With RPBE, we obtain for tetragonal Bi1 Ca2 O6 Ta1 [I4/m] (remark: doubtful: it includes the strain energy of another functional's geometry) a formation energy of -2.4 eV/atom.

With rSCAN, we obtain for Zn2CdTe3 [Cmc21] (remark: doubtful: it includes the strain energy of another functional's geometry) a formation energy of -0.6 eV/atom.

With DFT (PBE), we obtain for a two-dimensional (2D) nanosheet of Mo1 O6 S1 a formation energy of -1.0 eV/atom.

Calculations on tetragonal ordered Hf₀.₅Ti₀.₅C [P4/mmm] with MACE-MPA-0 (machine-learned potential) yield a formation energy of -0.9 eV/atom.

With DFT-LDA, we obtain for rhombohedral Al1 In1 O3 [R32] (remark: doubtful: it includes the strain energy of another functional's geometry) a formation energy of -2.5 eV/atom.

Calculations on rhombohedral Ga1 In1 S1 Se1 [R3m] with r2SCAN+D3(BJ) yield a formation energy of -0.7 eV/atom.

Calculations on rhombohedral C1 N1 Nb1 Ta1 [R3̄m] (R3̄m configuration, 12% heteroatomic pairs) with PET-MAD-S 1.6 (machine-learned potential) yield a formation energy of -1.0 eV/atom.

Calculations on SiGeO4 [Cmmm] with DFT-LDA yield a formation energy of -2.6 eV/atom.

With LAK, we obtain for tetragonal N2 Ti1 W1 [P4/mmm] (remark: doubtful: it includes the strain energy of another functional's geometry) a formation energy of -0.7 eV/atom.

When SiC (3C, F-43m) is measured, the formation enthalpy is -62.7 kJ/mol, or -0.325 eV/atom (298 K). Calculations on hexagonal silicon carbide (SiC) [P6₃/mmc] with PET-MAD-S 1.6 (machine-learned potential) yield a formation energy of 0.5 eV/atom.

With PBEsol+D3, we obtain for monoclinic Br4 Cu1 Sb1 [P2/m] a formation energy of -0.6 eV/atom.

Calculations on TiRuNiPt [P4mm] with DFT (PBEsol) yield a formation energy of -0.3 eV/atom.

Calculations on trigonal Cl1 Pb2 Sb1 [P3m1] with PET-MAD-S 1.6 (machine-learned potential) yield a formation energy of -0.5 eV/atom.

Experiment gives InS (Pnnm) a formation enthalpy of -138 kJ/mol. With PBE+D3(BJ), we obtain for hexagonal indium monosulfide (InS) [P6₃/mmc] (NiAs-type before relaxation) a formation energy of -0.5 eV/atom.

Calculations on trigonal C1 Mo1 N1 Nb1 [P3m1] with DFT (PBE) yield a formation energy of -0.6 eV/atom.

Experiment gives TiO2 (P42/mnm) a formation enthalpy of -943.9 kJ/mol (298 K, CODATA review of thermochemical data). With DFT (PBE), we obtain for orthorhombic titania (TiO₂) [Pnma] a formation energy of -3.1 eV/atom.

With DFT (r2SCAN), we obtain for TaW2Mo3C6 [P3m1] a formation energy of -0.2 eV/atom.

Calculations on monoclinic Ag1 Ga1 S1 Se1 [Pm] with DFT-LDA (remark: doubtful: it includes the strain energy of another functional's geometry) yield a formation energy of -0.3 eV/atom.

Calculations on tetragonal C1 Hf1 N1 Nb1 [P4/mmm] with DFT (r2SCAN) yield a formation energy of -1.3 eV/atom.

With DFT (PBEsol), we obtain for Mo2NbN3 [P-3m1] a formation energy of -0.6 eV/atom.

Calculations on cubic Li1 Ni1 [Pm3̄m] with DFT (PBEsol) yield a formation energy of 0.2 eV/atom.

Calculations on monoclinic ordered ReS₁.₂₅Se₀.₇₅ [Pm] with r2SCAN+rVV10 (remark: doubtful: it includes the strain energy of another functional's geometry) yield a formation energy of -0.4 eV/atom.

With revPBE+D3(BJ), we obtain for hexagonal Br1 Cl2 Li3 [P6̄m2] a formation energy of -1.9 eV/atom.

With DFT-LDA, we obtain for orthorhombic Cl3 Na2 P3 Ta2 [Amm2] (remark: doubtful: it includes the strain energy of another functional's geometry) a formation energy of -0.7 eV/atom.

With r2SCAN+rVV10, we obtain for trigonal Mo1 S2 Se2 Ti1 [P3m1] (remark: doubtful: it includes the strain energy of another functional's geometry) a formation energy of -1.1 eV/atom.

With DFT (PBE), we obtain for HgMg2STe2 [P3m1] a formation energy of -0.7 eV/atom.

Calculations on orthorhombic Ba1 Si2 Zn2 [Imm2] with DFT (PBEsol) yield a formation energy of -0.3 eV/atom.

Calculations on HfScN2 [P4/nmm] with DFT (PBEsol) (remark: doubtful: it includes the strain energy of another functional's geometry) yield a formation energy of -2.1 eV/atom.

Calculations on trigonal C1 N3 Nb1 W3 [P3m1] with DFT (r2SCAN) (remark: doubtful: it includes the strain energy of another functional's geometry) yield a formation energy of -0.4 eV/atom.

Calculations on TaSbO5 [I4mm] with DFT (r2SCAN) (remark: doubtful: it includes the strain energy of another functional's geometry) yield a formation energy of -2.1 eV/atom.

Calculations on rhombohedral Cu1 O2 Zn1 [R3m] with DFT (PBEsol) yield a formation energy of -1.0 eV/atom.

Calculations on rhombohedral magnesium silicon nitride (MgSiN₂) [R3̄m] with PET-MAD-S 1.6 (machine-learned potential) yield a formation energy of -1.1 eV/atom.